Mg2SeS (space group P4/nmm), 2 + 2 superlattice by PET-OMat-S (machine-learned potential) → volume 19.4 Å3/atom
tetragonal Al$_{2}$GaN$_{3}$ (space group I4/mmm, No. 139), ε$_{biax}$ = -2.4% in the (001) plane, all other strains zero by PET-OMat-S (machine-learned potential) → strain energy per atom 20.29 meV atom⁻¹, average in-plane normal stress (+ tensile, − compressive) -16.07 GPa
orthorhombic SrO$_{2}$ (space group Cmcm, No. 63), ε$_{biax}$ = +2% in the (001) plane, all other strains zero by r2SCAN → static dielectric constant ε$_{0}$ 6.8
tetragonal AuPt$_{2}$La (space group P4/mmm, No. 123) by r²SCAN+D3(BJ)-ATM+SOC → formation energy -0.75 eV per atom
hexagonal GaBr$_{2}$I (space group P6$_{3}$/mmc, No. 194) by HSE06 → theoretical lowest direct band-gap energy E$_{dir}$ 2.059 eV
FePtAgNi5 (space group P4/mmm) by LDA (remark: doubtful: it includes the strain energy of another functional's geometry) → formation energy 0.09 eV per atom
tetragonal PdMoNb$_{2}$ (space group P4/mmm, No. 123) by rev-vdW-DF2 → density of states within about 0.2 eV of the Fermi energy 0.971 states/eV per atom, avg. Fermi velocity v$_{F}$ 3.737 10⁵ m/s
tetragonal Zn$_{8}$Mo (space group I4/mmm, No. 139), fixed MoPd$_{8}$ cell by r2SCAN → mean nearest-neighbour (NN) spacing 2.723 angstrom, avg. NN distance at the Zn site (12 neighbors) 2.757 angstrom
monoclinic AlInAu$_{2}$S$_{2}$Se$_{2}$ (space group C2, No. 5), (010)-plane biaxial strain: -3% by r²SCANh → theoretical lowest direct band-gap energy E$_{dir}$ 2.868 eV
monoclinic H$_{2}$AlCoO$_{4}$ (space group Cm, No. 8) by LDA (remark: doubtful: it includes the strain energy of another functional's geometry) → energy relative to the composition-weighted average of HCoO$_{2}$ and HAlO$_{2}$ in their Cmc21 forms 6.539 meV atom⁻¹
tetragonal Co$_{4}$Fe$_{3}$Ge (space group P4/mmm, No. 123), at 2 GPa by r2SCAN → theoretical E$_{g}$ 0.00 eV
L10 PtCo (space group P4/mmm, No. 123), +1.2% strain applied along the [110] axis by r2SCAN → density of states within about 0.2 eV of the Fermi energy 0.769 states/eV per atom, avg. Fermi velocity v$_{F}$ 4.530 10⁵ m/s, near-E$_{F}$ spin polarization -62.29 %, maximum spin magnetic moment on a single atom 2.170 μB, strain energy per atom 0.876 meV atom⁻¹, uniaxial stress (+ tensile, − compressive) 1.529 GPa [measured: PtCo (P4/mmm): ordered moment 1.7 μB (for Co, on a powder)]
AlGaSb2 (space group R3m), 1 + 1 superlattice by LDA → theoretical E$_{g}$ 0.39 eV
tetragonal PbHfSi$_{2}$O$_{8}$ (space group I$\bar{4}$m2, No. 119) by mBJ → electron band mass 0.46 m0
tetragonal NbBa$_{2}$S$_{2}$Se$_{2}$ (space group I4/mmm, No. 139) by rMS-RPBEl → volume 28.0 Å3/atom
tetragonal TiTe$_{2}$ (space group I4/mmm, No. 139) by MACE-MPA-0 (machine-learned potential) (remark: doubtful: it includes the strain energy of another functional's geometry) → formation energy -0.28 eV per atom [measured: TiTe2 (P-3m1): formation enthalpy -50.9 kcal/mol, or -0.736 eV/atom]